With r2SCAN+rVV10, we obtain for C3H4KN3OS3 (space group P-1) a mean atomic volume of 14 Å³ per atom. Experiment gives C3H4KN3OS3 (P-1) a volume of 14.16 Å³/atom (299 K, diffraction).
Calculations on Mg₆Au₅Sn (space group Immm, no. 71) with r2SCAN yield a perceptual lightness L* of 95, a CIELAB red-green coordinate a* of 0.00, a colour coordinate b* of 0.00 and a C* value in CIELAB color space of 1.
Calculations on Li₂AgVSe₄ (space group I4̄, no. 82) with r2SCAN yield a computed bandgap energy of 0.8 eV.
Calculations on KU(BO₃)₂ (space group R3̄, no. 148) with r2SCAN+U yield a formation energy per atom of -2.9 eV per atom.
With r2SCAN, we obtain for Ca3Ga2Al9 (space group Immm) a plasma energy ħω_p of 4.55 eV, a vF,rms of 7.18 ×10⁵ m/s, a ρλ of 18.5 ×10⁻¹⁶ Ω m², a lowest Drude plasma frequency of 3.79 eV, an ωp,max of 5.14 eV and a product of resistivity and electron mean free path along the most favourable axis of 14.6 ×10⁻¹⁶ Ω m².
Calculations on KCaMnBr6 (space group P-31c) with r2SCAN+U+rVV10 yield a mean atoms-in-molecules (AIM) basin volume for K of 21.9 Å3, a mean atoms-in-molecules (AIM) basin volume for Ca of 13.7 Å3, a mean atoms-in-molecules (AIM) basin volume for Mn of 11.0 Å3 and a mean atoms-in-molecules (AIM) basin volume for Br of 40.7 Å3.
With r2SCAN, we obtain for MgHfN₂ (space group Pnma, no. 62) a 11 component of the elastic stiffness tensor in Voigt notation of 228 GPa, a 12 component of the elastic stiffness tensor in Voigt notation of 93.9 GPa, a 13 component of the elastic stiffness tensor in Voigt notation of 147 GPa, a 22 component of the elastic stiffness tensor in Voigt notation of 385 GPa, a 23 component of the elastic stiffness tensor in Voigt notation of 100 GPa and a 33 component of the elastic stiffness tensor in Voigt notation of 218 GPa.
With r2SCAN, we obtain for MgCoAl₄ (space group Pmma, no. 51) a minimum cobalt–aluminum bond distance d_min of 2.32 Å and a minimum magnesium–cobalt bond distance d_min of 2.60 Å.
With r2SCAN+rVV10, we obtain for Ba₃(BO₃)Br₃ (space group P1̄, no. 2) a mean atomic volume of 24 Å³ per atom.
Calculations on C₈H₁₀O₃ (space group P2₁, no. 4) with r2SCAN+rVV10 yield an average electron effective mass of 4.90 mₑ.
Calculations on Li₂Mg₂RhPdZn₂ (space group P4̄m2, no. 115) with r2SCAN yield a Vzz(Pd) of 0.78 ×10²¹ V/m², a η of the EFG at Pd of 0.00, a Pd quadrupolar coupling magnitude of 12.5 MHz, a highest Pd NQR frequency of 3.75 MHz, a Vzz(Zn) of -1.81 ×10²¹ V/m² and a η of the EFG at Zn of 0.88.
Calculations on La₅Sn₃I (space group P6₃/mcm, no. 193) with r2SCAN yield an incompressibility of 52 GPa.